Task: estimate the r²SCAN result for Pt2NiFe [No. 123].
Answer: calculated band gap 0.00 eV

Task: estimate the HSE06@PBE result for the (11-20) surface of CdZnTe2 [P3m1] (4.4 Å film).
Answer: calculated band gap 3.19 eV

Task: estimate the PBEsol result for the (11-20) face of Zn3Cd2S3Se2 [No. 160] (4.0 Å thick layer).
Answer: calculated band gap 2.47 eV

Task: estimate the r²SCAN result for the (11-20) face of AlGa2AsSb2 [No. 156] (6.4 Å thick layer).
Answer: calculated band gap 0.39 eV

Task: estimate the WC result for the (001) face of Fe [No. 225] (3.6 Å thick layer).
Answer: calculated band gap 0.00 eV
When bulk Fe (Im-3m) is measured, the band gap is 0 eV (a metal, no gap).

Task: estimate the HSE06@PBE result for a thin (110)-oriented layer of ZnMgO2 (around 8 Å thick, {100} surface in the parent cubic setting, substitutional Sn on the outermost Zn sites).
Answer: calculated band gap 2.98 eV

Q: What does HSEsol give for Al4P3As [No. 24]?
A: The calculated band gap is 2.14 eV.

Task: estimate the PBEsol result for the (10-10) face of wurtzite CuI [No. 186] (10.9 Å thick layer).
Answer: calculated band gap 1.51 eV
In the lab, bulk CuI (F-43m) shows a band gap of 2.95 eV.

Q: What does r²SCAN give for Pb2ZrHfBa4O12 [No. 139]?
A: The calculated band gap is 0.86 eV.

Task: estimate the PBEsol result for a thin (111)-oriented layer of Ni3Mn (slab thickness of about 8 Å).
Answer: calculated band gap 0.00 eV

Q: What does PBE give for the (110) face of zincblende InP (16.6 Å thick layer)?
A: The calculated band gap is 1.04 eV.
Experiment gives bulk InP (sphalerite, F-43m) a band gap of 1.35 eV (at Γ).

Task: estimate the PBEsol0 result for NbScSr2O6 [No. 123].
Answer: calculated band gap 2.84 eV

Task: estimate the PBE+D3(BJ) result for PbCaI4 [No. 10].
Answer: calculated band gap 2.86 eV

Task: estimate the HSE06@PBE result for half-Heusler ZnLiN.
Answer: calculated band gap 1.92 eV
In the lab, ZnLiN (F-43m) shows a band gap of 1.91 eV (at an unstated temperature).

Task: estimate the PBE+D3(BJ) result for Mo2ReS3Se3 [Cm].
Answer: calculated band gap 0.00 eV

Q: What does HSE06@PBE give for a free-standing 2D crystal of Bi2SSeTe [No. 160] (layer count 2)?
A: The calculated band gap is 0.81 eV.